Benchmark for GeSb2Te4 (R-3m)

Lattice constant c
- calculated, r²SCAN: 39.25 Å
- calculated, r²SCAN+rVV10: 39.03 Å
- calculated, PBEsol: 38.82 Å
- measured: 41 Å (selected-area electron diffraction)
- measured: 41.13 Å (21-layer polytype, powder, X-ray diffraction)
- measured: 41.125 Å (stable, layered)

Lattice constant a
- calculated, r²SCAN+rVV10: 4.269 Å
- calculated, r²SCAN: 4.295 Å
- calculated, PBEsol: 4.246 Å
- measured: 4.252 Å (21-layer polytype, powder, X-ray diffraction)
- measured: 4.24 Å (stable, layered)
- measured: 4.25 Å (trigonal)

Density
- calculated, PBEsol: 6.793 g/cm³
- calculated, r²SCAN: 6.566 g/cm³
- calculated, HSE06+D3: 6.78 g/cm³
- calculated, r²SCAN+rVV10: 6.682 g/cm³
- measured: 6.467 g/cm³ (stable, layered, calculated from lattice parameters)